Simulation summary

Task: estimate the B1WC result for Cs2 F5 Fe1 in P4/mmm (on the lattice of Rb2FeF5).
Answer: maximum spin magnetic moment on a single atom 4.234 μB

Q: What does HISS give for Fe4 O13 Sb5 in P-1 (remark: not the ground state)?
A: The maximum spin magnetic moment on a single atom is 4.247 μB.

Q: What does DFT (LDA) give for Ag2 Cr3 S8 Ta1 in R-3m (spins parallel)?
A: The maximum spin magnetic moment on a single atom is 2.547 μB.

Q: What does DFT-r2SCAN give for Mn5HgS4Se2 in P3m1 (on the lattice of Cd5HgS4Se2)?
A: The maximum spin magnetic moment on a single atom is 4.536 μB.

Q: What does r2SCAN+rVV10 give for Sr2FeCuO4 in C2/m?
A: The maximum spin magnetic moment on a single atom is 2.549 μB.

Q: What does LMBJ give for double perovskite Ba2MoNiO6 (remark: not the ground state)?
A: The maximum spin magnetic moment on a single atom is 1.802 μB.
In experiments on it, the ordered moment is 2.04 μB (for Ni, neutron powder diffraction).

Q: What does DFT-r2SCAN give for Sr2CoN2O8 in C2/m (at 2 GPa)?
A: The maximum spin magnetic moment on a single atom is 2.605 μB.

Q: What does DFT-r2SCAN give for Cr1 F6 Fr1 in R-3m (spins alternating (10-10) planes)?
A: The maximum spin magnetic moment on a single atom is 1.140 μB and the energy referenced to the state obtained from a ferromagnetic (FM) initial guess is 9.94 meV per Cr atom.

Q: What does DFT-r2SCAN give for La4 Ni3 O10 Zn1 in P-1?
A: The maximum spin magnetic moment on a single atom is 1.626 μB.

Task: estimate the DFT-PBEsol result for MnPd5 in Amm2 (-0.75% uniaxial strain along [100]) (remark: doubtful: the result may have an error that comes from the set-up or the analysis).
Answer: maximum spin magnetic moment on a single atom 3.905 μB

Task: estimate the r2SCAN+D3(BJ) result for CrCl6 in P-31m (on the lattice of MoCl6).
Answer: maximum spin magnetic moment on a single atom 2.231 μB

Task: estimate the DFT-r2SCAN result for Al2 Mn1 O6 Ti1 in R3 (+0.5% biaxial strain in the (0001) plane) (remark: not the ground state).
Answer: maximum spin magnetic moment on a single atom 4.228 μB, E(ε) − E(0) 0.735 meV per atom and avg. in-plane stress (+ = tension) 2.466 GPa

Task: estimate the DFT-PBEsol result for Br1 Co2 Li5 S4 in Imm2.
Answer: maximum spin magnetic moment on a single atom 1.405 μB

Q: What does DFT-PBEsol give for Cr1 In1 Pt2 in P4/mmm (+1.2% biaxial strain in the (001) plane)?
A: The maximum spin magnetic moment on a single atom is 3.515 μB, the E(ε) − E(0) is 3.102 meV per atom and the avg. in-plane stress (+ = tension) is 2.499 GPa.

Task: estimate the mBEEF result for C1 K1 O5 Pu1 in P63/mmc.
Answer: maximum spin magnetic moment on a single atom 3.265 μB

Q: What does DFT-HSE06 give for Cu1 Mo1 O6 Sr3 in C2/c?
A: The maximum spin magnetic moment on a single atom is 0.808 μB.

Q: What does PBEsol+SOC give for rhombohedral BiFeO3 (-2% biaxial strain in the (11-20) plane)?
A: The maximum spin magnetic moment on a single atom is 3.611 μB and the magnitude of the largest atomic orbital magnetic moment is 0.025 μB.
Measurements on unstrained BiFeO3 (R3c) find an ordered moment of 3.75 μB (for Fe).

Q: What does DFT-HSE06 give for Fe1 O6 Pb2 Ta1 in P4/mmm (-2.4% biaxial strain in the (110) plane) (remark: not the ground state)?
A: The maximum spin magnetic moment on a single atom is 4.254 μB.
When unstrained Fe1 O6 Pb2 Ta1 (alloy, R3m) is measured, the ordered moment is 3.08 μB (for Fe, 10 K, neutron powder diffraction).

Task: estimate the DFT (LDA) result for Ni1 O4 W1 in P2/c (spins up-up-down-down).
Answer: maximum spin magnetic moment on a single atom 1.433 μB and total energy relative to the ferromagnetically initialised calculation -17.61 meV per Ni atom
As measured, Ni1 O4 W1 (P2/c) has an ordered moment of 2.25 μB (for Ni, by neutron diffraction, on a single crystal).

Task: estimate the mBJ result for Sr2NiWO6 in I4/m.
Answer: maximum spin magnetic moment on a single atom 1.800 μB
Experiment gives it an ordered moment of 1.9 μB (for Ni, give or take 0.2, at 1.5 K, by neutron diffraction, on a powder).

Q: What does AM05 give for Ni1 Pt6 Ru1 in P4/mmm (on the lattice of RuIr6Ni) (remark: doubtful)?
A: The maximum spin magnetic moment on a single atom is 0.330 μB.

Task: estimate the LDA+U result for Mn1 O6 Pb2 W1 in C2/m (spins parallel).
Answer: maximum spin magnetic moment on a single atom 4.120 μB

Q: What does SCAN give for Al1 Ba1 Ca1 O6 Ru1 in F-43m (remark: not the ground state)?
A: The maximum spin magnetic moment on a single atom is 1.909 μB.

Task: estimate the DFT-HSE06 result for GdGaO3 in Pm-3m (on the lattice of LaGaO3).
Answer: maximum spin magnetic moment on a single atom 6.857 μB

Task: estimate the N12-SX result for C12H12Br2Cl2CuN2 in P-1.
Answer: maximum spin magnetic moment on a single atom 0.599 μB

Task: estimate the DFT-HSE06 result for VTeSe in P-3m1 (on the lattice of SnTeSe).
Answer: maximum spin magnetic moment on a single atom 2.001 μB

Task: estimate the BLYP result for Ag2 Mn1 O6 Se1 in R3 (spins up-up-down).
Answer: maximum spin magnetic moment on a single atom 2.451 μB and energy difference ΔE with respect to the FM-initialised solution -1.335 meV per Mn atom

Q: What does DFT-PBEsol give for Ag1 In1 Mn1 Te3 in Cm (spins up-up-down)?
A: The maximum spin magnetic moment on a single atom is 4.096 μB and the energy difference ΔE with respect to the FM-initialised solution is -59.21 meV per Mn atom.

Q: What does DFT-PBEsol give for Cs4 F10 Ti1 V1 in C2/m?
A: The maximum spin magnetic moment on a single atom is 1.723 μB.

Q: What does HSE12 give for Pt1 Se6 Sn1 V1 in Cm (spins alternating (001) planes)?
A: The maximum spin magnetic moment on a single atom is 1.909 μB.

Task: estimate the sX-LDA result for Cd1 Cr1 F6 Tl1 in P312.
Answer: maximum spin magnetic moment on a single atom 3.043 μB

Task: estimate the DFT-PBEsol result for Zr2FeIn3 in P63/mmc (on the lattice of Zr2FeAl3) (remark: doubtful).
Answer: maximum spin magnetic moment on a single atom 0.543 μB